First-principles data

BiRbGeS4 (P21/c) by RPBE (remark: it relaxed far from the starting structure) → volume 33.9 Å³/atom; vs measured: volume 27.41 Å³/atom (153 K, diffraction)
beta-GeS2 (P21/c) by LDA → volume 24.1 Å³/atom; vs measured: volume 25.78 Å³/atom (diffraction)
rhombohedral Bi2Se3 (R-3m) by PBE → volume 32.1 Å³/atom; vs measured: volume 28.38 Å³/atom (diffraction)
eitelite Na2MgC2O6 by r2SCAN → volume 10.3 Å³/atom; vs measured: volume 10.54 Å³/atom (diffraction)
SrBi2O6 (P-31m) by r²SCAN0 → volume 15.6 Å³/atom; vs measured: volume 15.77 Å³/atom (diffraction)
Tl2Te3 (Cc) by SCAN → volume 35.5 Å³/atom; vs measured: volume 32.91 Å³/atom (diffraction)
FeSO4 (Pnma) by PBEsol → volume 11.7 Å³/atom; vs measured: volume 11.81 Å³/atom (293 K, diffraction)
alpha-SrSiO3 by r²SCAN+D3 → volume 14.7 Å³/atom; vs measured: volume 14.87 Å³/atom (293 K, diffraction)
Cd2SnO4 (Pbam) by MS2 → volume 12.7 Å³/atom; vs measured: volume 12.51 Å³/atom (diffraction)
Lu5Si3 (P63/mcm) by vdW-DF2 → volume 23.6 Å³/atom; vs measured: volume 22.35 Å³/atom (diffraction)
Mn3Sm2Sb4S12 (C2/m) by PBEsol → volume 20.8 Å³/atom; vs measured: volume 22.05 Å³/atom (293 K, diffraction)
Pb2O3 (P21/c) by HSEsol → volume 15.1 Å³/atom; vs measured: volume 15.28 Å³/atom (diffraction)
L12 Rh3Th by r²SCAN+rVV10 → volume 17.1 Å³/atom; vs measured: volume 17.73 Å³/atom (diffraction)
δ-TaN (Fm-3m) by BLYP → volume 11.2 Å³/atom; vs measured: TaN (P6/mmm): volume 11.28 Å³/atom (diffraction)
Na2In2GeSe6 (Cc) by MS2 → volume 29.1 Å³/atom; vs measured: volume 28.33 Å³/atom (293 K, diffraction)
Heusler Pd2LiGe by BLYP → volume 14.9 Å³/atom
wolframite-type WMgO4 (P2/c) by SCAN → volume 10.8 Å³/atom; vs measured: volume 11.00 Å³/atom (diffraction)
L21 AlTiCo2 by r2SCAN → volume 12.4 Å³/atom
Bi4Pd3Ce3 (I-43d) by r²SCAN+rVV10 → volume 25.3 Å³/atom
magnesite (MgCO3) by RPBE → volume 10.1 Å³/atom; vs measured: volume 9.29 Å³/atom (diffraction)
K3B6O10Cl (R3m) by HSE06 → volume 13.1 Å³/atom; vs measured: volume 12.91 Å³/atom (293 K, diffraction)
Pt2Si (I4/mmm) by r2SCAN → volume 15.4 Å³/atom; vs measured: volume 15.49 Å³/atom (diffraction)
Cu2PbO2 (C2/c) by PBE+D3 → volume 14.8 Å³/atom; vs measured: volume 15.08 Å³/atom (diffraction)
Rb3Sb2Br9 (P-3m1) by HSE06+D3 → volume 34.9 Å³/atom; vs measured: volume 37.89 Å³/atom (diffraction)
calcite-type NiCO3 by rev-vdW-DF2 → volume 9.0 Å³/atom; vs measured: volume 9.05 Å³/atom (diffraction)
MgCu2-type Pt2Tm by HSEsol → volume 17.7 Å³/atom; vs measured: volume 17.97 Å³/atom (diffraction)
Cr2ZnO4 (Fd-3m) by revPBE → volume 10.8 Å³/atom; vs measured: volume 10.32 Å³/atom (298 K, diffraction)
scheelite-type WSrO4 by BLYP → volume 15.8 Å³/atom
cubic Laves phase Al2Ce by BLYP → volume 22.2 Å³/atom; vs measured: volume 21.74 Å³/atom (diffraction)
CsNO3-II by AM05 → volume 18.7 Å³/atom; vs measured: volume 17.70 Å³/atom (diffraction)
CrCl2 (Pnnm) by revPBE+D3 (remark: D3 may have made this false) → volume 20.8 Å³/atom; vs measured: volume 23.00 Å³/atom (diffraction)
NaAsS2 (P21/c) by HSEsol → volume 22.7 Å³/atom; vs measured: volume 23.13 Å³/atom (diffraction)